We ran PBE+D3(BJ) on the (110) zinc-blende aluminium nitride surface (4.6 Å thick) and found that its ionization energy is 5.0 eV. In experiments on AlN (P63mc), the ionisation energy is 9.5 eV (air-exposed epitaxial film, unchanged after sputter and anneal, synchrotron ARUPS). When TcO2 (P21/c) is calculated with r2SCAN meta-GGA, the density of states within about 0.4 eV of the Fermi level is 0.502 states/eV per atom. We ran PET-OMAD-S (machine-learned potential) on zinc-blende SnGe and found that its elastic Debye temperature is 230.0 K. We ran PBEsol+D3 on As2Te3 (diarsenic tritelluride) (C2/m) and found that its calculated band gap is 0.2 eV. In the lab, it shows a band gap of 0.43 eV. When Al4Pt2Ir (Cm) is calculated with DFT-LDA (remark: doubtful: it includes the strain energy of another functional's geometry), the energy of mixing from Ir3Al4 and Pt3Al4 in the C2/m structure is 7.342 meV/atom. When N at the O position (N_O) (site 1 of 3) in GeSi3O8 (C2/m) (x_N = 12.5%) is calculated with HSE06 hybrid DFT, the calculated widest gap near the Fermi level is 2.565 eV, the calculated gap between filled and empty levels is 2.512 eV, the net spin moment of the cell is 1 μB and the largest spin moment on one atom is 0.605 μB. We ran MACE-MPA-0 (machine-learned potential) on Cr3Ag2SeS5Te (P3) and found that its volume is 18 Å³/atom. When Al4PAs2Sb (Cm) is calculated with DFT-LDA (remark: doubtful: it includes the strain energy of another functional's geometry), the energy of formation is -0.4 eV/atom. When alpha-elemental tin is calculated with PW91, the density of states within about 0.4 eV of the Fermi level is 0.110 states/eV per atom. When ZnCo (P6_3/mmc) is calculated with WC (remark: doubtful), the mean Fermi velocity is 2.553 10⁵ m/s. We ran rSCAN on Li6VBr2Cl6 (Fm-3m) and found that its largest spin moment on one atom is 2.646 μB. When a neutral Mo vacancy (next to 3 S and 3 Te) in a sheet of Mo3S4Te2 (27-atom cell) is calculated with DFT-LDA (remark: doubtful), the work function is 4.6 eV. When the neutral O vacancy (V_O) (next to 1 Ge and 2 Si) in GeSiO4 (P2_12_12) (24-atom simulation cell, with respect to the elemental phases) is calculated with DFT (PBE), the defect formation energy is 5.2 eV. When Ga2AlIn3S2Se4 (Cm) is calculated with PBE+D3(BJ), the mean distance from Ga to its 4 nearest neighbours is 2.502 Å and the mean distance from Al to its 4 nearest neighbours is 2.515 Å. We ran DFT (PBEsol) on the (10-10) stage-1 LiC6 surface (14.9 Å thick) and found that its work function is 5.5 eV. When Zr6Ba2BCl17 (I4/m) is calculated with DFT (PBE) (remark: doubtful: it includes the strain energy of another functional's geometry), the energy of formation is -2.0 eV/atom. When the (10-10) surface of InAlN2 (R-3m) (4.5 Å film) is calculated with DFT (PBE), the surface energy is 1.7 J/m2. When Au4O3S3 (C2) is calculated with MACE-MPA-0 (machine-learned potential), the shear modulus (Hill average) is 16.78 GPa, the Young's modulus (Hill average) is 44.80 GPa, the Poisson's ratio (Hill average) is 0.335, the longitudinal speed of sound in a polycrystal is 2.805 km/s, the transverse speed of sound in a polycrystal is 1.398 km/s and the elastic Debye temperature is 178.1 K. We ran DFT (PBEsol) on the (110) surface of Cr2CoAl (F-43m) (8.1 Å film) (remark: doubtful) and found that its density of states within about 0.2 eV of the Fermi level is 1.251 states/eV per atom. We ran DFT (PBEsol) on Al2Nb3Ti3C4 (P-3m1) and found that its density of states within about 0.4 eV of the Fermi level is 0.315 states/eV per atom. When SnGeBi2Sb2Te8 (C2/m) is calculated with DFT (PBEsol) (remark: doubtful: the cell and its end members may not have kept one structure), the energy of mixing from GeBiSbTe4 and SnBiSbTe4 in the C2/m structure is 3.624 meV/atom. We ran DFT (PBE) on the (010) face of Ta2O5 (ditantalum pentoxide) (Pmmn) (6.6 Å thick) and found that its electron affinity is 3.7 eV. As measured, Ta2O5 (phase not stated) has an electron affinity of 3.2 eV. When AsSbS3 (C2/m) is calculated with DFT-LDA, the energy of formation is -0.2 eV/atom. We ran PET-MAD-S 1.6 (machine-learned potential) on SnPbGe2Si2 (P1) and found that its energy of mixing from SnGeSi and PbGeSi in the Ima2 structure is 9.245 meV/atom.